{"compound": "monoclinic CuGdKO3", "space_group": "No. 12", "method": "Boltzmann equation in the hybrid HSE06", "share of the lattice thermal conductivity that is tunnelling between modes at 300 K by the Boltzmann equation in HSE06 [%]": 6.62, "mean width of the phonons, as a share of their frequency, in HSE06 at 300 K [%]": 2.4}
{"compound": "cubic AlIn7P8", "space_group": "No. 216", "method": "an independent-particle absorption spectrum (r2SCAN+rVV10, shifted to HSE06's gap)", "photon energy at which absorption reaches 1 per μm [eV]": 1.73, "long-wave birefringence by independent particles": 0.000, "spread of the onset of absorption between polarisations [eV]": 0.00, "long-wave refractive index by independent particles": 2.97, "electronic permittivity by independent particles": 8.83, "limiting solar efficiency of a film 50 nm thick [%]": 10.5}
{"compound": "Ag2Ga2Te3Se", "space_group": "C2", "method": "HSEsol", "net magnetic moment [μB/atom]": 0.0}
{"compound": "cubic Fe21Mo2C6", "space_group": "No. 225", "method": "DFT-r2SCAN", "theoretical band gap [eV]": 0.0}
{"compound": "SrAu3In3", "space_group": "Pmmn", "method": "DFT-r2SCAN", "volume [Å³/atom]": 23}
{"compound": "MnAsO4·H2O", "space_group": "C2/c", "method": "Meep, on r2SCAN+U with the gap of HSE06", "wire-grid extinction ratio at 193 nm [dB]": 8.5, "wire-grid transmittance at 193 nm [%]": 60}
{"compound": "pyrochlore gadolinium stannate", "method": "r2SCAN, with HSE06's ε∞", "highest vibration at Γ, with the longitudinal shift [cm⁻¹]": 733, "largest principal refractive index": 1.98}
{"compound": "(331)-oriented cubic AgNiY4 surface", "space_group": "No. 216", "system": "ISPIN = 1", "method": "DFT-r2SCAN", "surface energy [J/m2]": 1.2}
{"compound": "metacinnabar (mercury(II) sulfide)", "method": "B3LYP", "theoretical band gap [eV]": 0.4, "experiment": "HgS (F-43m): optical gap 0.54 eV (film, absorption edge from transmission and reflection)"}
{"compound": "NaBiO2", "space_group": "C2/c", "system": "temperature: 300, grain: 20, mass of: Na, mass: 3.0", "method": "Boltzmann equation in r2SCAN, with Na's mass set to 3", "mean width of the phonons, as a share of their frequency, at 300 K by the Boltzmann equation in r2SCAN, with one element's mass changed [%]": 9.55}
{"compound": "La3ScO6", "space_group": "Ia-3", "method": "DFT-HSE06", "theoretical least direct gap [eV]": 4.17}
{"compound": "rocksaline MoMgN2", "method": "full matrix elements in PBEsol, on HSE06's bands", "electron mobility from full matrix elements [cm²/(V s)]": 170}
{"compound": "Sr3BiN", "space_group": "Pm-3m", "method": "DFT-r2SCAN", "volume [Å³/atom]": 28}
{"compound": "TlAs", "space_group": "F-43m", "method": "DFT-r2SCAN", "remark": "without scattering by electrons; metallic, and in good metals electrons carry most of the heat; the lattice part leaves out scattering by electrons, so may be too high", "lattice thermal conductivity along a at 300 K by the Boltzmann equation in r2SCAN [W/(m K)]": 9.57, "lattice thermal conductivity along b at 300 K by the Boltzmann equation in r2SCAN [W/(m K)]": 9.57, "lattice thermal conductivity along c at 300 K by the Boltzmann equation in r2SCAN [W/(m K)]": 9.57, "mean lattice thermal conductivity with one isotope of each element at 300 K by the Boltzmann equation in r2SCAN [W/(m K)]": 9.61, "lattice thermal conductivity in its best direction at 300 K by the Boltzmann equation in r2SCAN [W/(m K)]": 9.57}
{"compound": "tetragonal Sc4SbTe3", "space_group": "No. 139", "method": "r2SCAN+rVV10", "density [g/cm³]": 5.65, "energy above competing phases [meV/atom]": 50, "cohesive energy [eV/atom]": 4.67, "states at Fermi level [per eV per atom]": 0.58}
{"compound": "rhombohedral VTiO3", "space_group": "No. 148", "system": "temperature: 300", "method": "r2SCAN+U", "share of the heat-carrying phonons' scattering that is by four-phonon collisions at 300 K by the Boltzmann equation in r2SCAN+U [%]": 3.1, "free path beyond which half of the heat is carried at 300 K by the Boltzmann equation in r2SCAN+U [nm]": 61.5}
{"compound": "orthorhombic Ta2Ge", "space_group": "No. 62", "method": "DFT-r2SCAN", "bulk modulus [GPa]": 210}
{"compound": "orthorhombic NaSCN (sodium sulfocyanate)", "space_group": "No. 62", "method": "DFT-r2SCAN", "electrons' distance to the next band at their edge [eV]": 0.03, "holes' least distance to the next band, among the states near their edge [eV]": 0.00, "hole mass in the lightest direction [mₑ]": 0.82, "hole mass in the heaviest direction [mₑ]": 11.08, "distance from the holes' edge to the other spin's [eV]": 0.00, "holes' distance to the next band at their edge [eV]": 0.03}
{"compound": "monoclinic AlCu2Se3", "space_group": "No. 9", "method": "DFT-r2SCAN", "free path beyond which half of the heat is carried at 300 K by the Boltzmann equation in r2SCAN [nm]": 150.7, "share of the heat-carrying phonons' scattering that is by four-phonon collisions at 300 K by the Boltzmann equation in r2SCAN [%]": 14.0}
{"compound": "Mo2O3", "space_group": "R-3c", "method": "r2SCAN+rVV10", "net magnetic moment [μB/atom]": 0.0}
{"compound": "rhombohedral Ge4Te3S", "space_group": "No. 160", "method": "DFT-r2SCAN", "shear modulus [GPa]": 20, "Young's modulus [GPa]": 49}
{"compound": "CuCr2O4", "space_group": "I41/amd", "system": "temperature: 300", "method": "Boltzmann equation in the hybrid HSE06", "mean width of the phonons, as a share of their frequency, at 300 K by the Boltzmann equation in HSE06 [%]": 2.20, "share of the lattice thermal conductivity that is tunnelling between modes at 300 K by the Boltzmann equation in HSE06 [%]": 7.00}
{"compound": "monoclinic Ac2Ca3Si4", "space_group": "No. 14", "method": "DFT-HSE06", "theoretical band gap [eV]": 0.4}
{"compound": "tetragonal Ta2ZrN", "space_group": "No. 129", "method": "phonons alone in r2SCAN, at 300 K", "mean free path of electrons at 300 K in r2SCAN [nm]": 3.7}